First-principles data

Y5Pd2In4 (Pbam), dilute Sn solute by r2SCAN (remark: it replaces In; with a chemical potential of -1.03 eV for the replaced atom) → heat of solution ΔH_sol from the pure element -1.27 eV
BaCr10S16 (P-1), (010) surface, ending in 2 S over 2 Cr, from the bulk band edges by r2SCAN → EA 5.45 eV
carbon (Fd-3m, no. 227), Fe_{i} by DD-RSH-CAM → ZPL (e⁻ capture at q = +1) 4.02 eV, structural relaxation energy after a defect of charge +1 captures an electron 0.13 eV, average phonon energy for electron capture in charge state +1 87 meV, lower bound on the Huang–Rhys factor S for electron capture in charge state +1 1.6, configuration-coordinate crossing-point barrier for electron capture by the +1 charge state 27.94 eV, luminescence peak if a centre of charge +1 captures an electron radiatively 3.88 eV
rhombohedral K2Sn2O3 (R-3m), (01-12) surface, ending in half a plane of K2O over Sn2O2, from the bulk band edges by HSE06 → EA 0.94 eV
RhGeTe (Pbca, no. 61), small hole polaron by r2SCAN (remark: no self-trapped carrier was found) → EST 0.00 eV
B2 YCd (Pm-3m), (111) surface, ending in Cd over Y by r2SCAN → work function φ 3.69 eV
bismuth scandate (R3c, no. 161), Cl_{O}, in the growth regime where the defect forms most readily by r2SCAN with HSE06 band edges (remark: further charges may be stable) → E_f(q = +1, EF = E_VBM) 0.23 eV, E_f(q = 0, EF = E_VBM) 3.75 eV, E_f(q = -1, EF = E_VBM) 7.13 eV
SmAuAl (Pnma, no. 62), (101)-oriented surface, Sm2Au-terminated, with Al beneath by r2SCAN → surface energy γ 1.06 J/m^2
ZrNiBi (Cmcm, no. 63) by r2SCAN+rVV10 → V/N 21.9 Å³ per atom
SrSn (Cmcm, no. 63), (110)-oriented surface, Sr-terminated, with Sn beneath by r2SCAN → Δz of surface Sr (positive away from the slab center) -0.24 angstrom
TiAsTe (Immm, no. 71), (011)-oriented surface, Te-terminated, with As beneath by r2SCAN → mean in-plane tensile surface stress 0.9 N/m
orthorhombic bismuth niobate, (121)-oriented surface, O-terminated, with O and 2 O beneath, from the bulk band edges by r2SCAN → ionization potential 7.42 eV
Cu2MgSiS4 (I-42m), Mg vacancy by r2SCAN with HSE06 band edges → (0/1-) defect level above the top of the valence band 0.09 eV, (0/1-) defect level below the bottom of the conduction band 2.88 eV, (1-/2-) defect level above the top of the valence band 0.60 eV, (1-/2-) defect level below the bottom of the conduction band 2.38 eV
Ag2HgSnSe4 (Pmn21, no. 31), silver vacancy diffusion, path: the easiest that leads in all three directions by r2SCAN+rVV10 on a learned potential's paths → 3D migration barrier via the mobile ion's own sites only 0.87 eV
BaAl2(P2O7)2 (P-1, no. 2), V_{O}, 2i position, fractional coordinates 0.07, 0.68, 0.26 by r2SCAN with HSE06 band edges → no. of unpaired electrons for defect charge +2 0.00, no. of unpaired electrons for defect charge +1 1, no. of unpaired electrons for defect charge 0 0.00, no. of unpaired electrons for defect charge -1 1, no. of unpaired electrons for defect charge -2 0.00
MnCo3Al2 (P-3m1), (10-10) surface, ending in MnCo2Al over Co2Al2 by r2SCAN → surface energy γ 2.66 J/m^2
AuSbO3 (C2/m, no. 12), Cl_{O}, 4i position, fractional coordinates 0.45, 0, 0.68 by r2SCAN with HSE06 band edges (remark: further charges may be stable; The perfect crystal gains by a distortion that a defect or a carrier set off in another calculation, so it is probably unstable at 0 K, and these numbers are for the undistorted form) → no. of unpaired electrons for defect charge 0 1
AgAl3As2Te2 (P-4m2, no. 115), Ni_{Al}, defect at 1d (0, 0, 0.5), synthesis conditions under which it forms most readily by r2SCAN+rVV10 with HSE06 band edges (remark: further charges may be stable) → E_f(q = -1, EF = E_VBM) 1.77 eV, E_f(q = -2, EF = E_VBM) 2.92 eV, E_f(q = -3, EF = E_VBM) 4.94 eV
SrIn2Se4 (Fddd, no. 70), (011)-oriented surface, terminated by 4 Se, with In, In and Sr beneath, from the bulk band edges by HSE06 → ionization potential 6.53 eV
monoclinic ZrO2 (P21/c), S on O's site, site 4e at 0.43 0.17 0.66 by r2SCAN with HSE06 band edges (remark: further charges may be stable) → (4+/2+) defect level above the top of the valence band 1.49 eV, (4+/2+) defect level below the bottom of the conduction band 3.72 eV, (2+/0) defect level above the top of the valence band 2.04 eV, (2+/0) defect level below the bottom of the conduction band 3.17 eV, (0/2-) defect level above the top of the valence band 5.16 eV, (0/2-) defect level below the bottom of the conduction band 0.05 eV
MgSi2B12 (Pnma), B vacancy, site 4c at 0.35 0.25 0.35 by r2SCAN with HSE06 band edges → photoluminescence linewidth at 300 K for recombination of a valence-band hole with the defect in charge state -1 0.33 eV
hexagonal gallium(III) sulfide (P61, no. 169), V_{Ga}, Wyckoff position 6a at (0.01, 0.33, 0), chemical potentials most favourable to the defect by r2SCAN with HSE06 band edges (remark: further charges may be stable) → formation energy with the Fermi level at midgap 1.44 eV
rhodium metal (Fm-3m, no. 225), (110)-oriented surface, terminated by a half layer of Rh, with Rh beneath by r2SCAN → work function φ 4.69 eV; vs measured: work function 4.8 eV ((110) face)
β-silicon nitride, C_{N}-Si_{N} complex by HSE06 → complex binding energy (Fermi energy at mid-gap, positive if bound) 2.42 eV, complex binding energy (Fermi energy at the conduction band edge, positive if bound) -0.23 eV, complex binding energy (neutral defects, positive if bound) 4.04 eV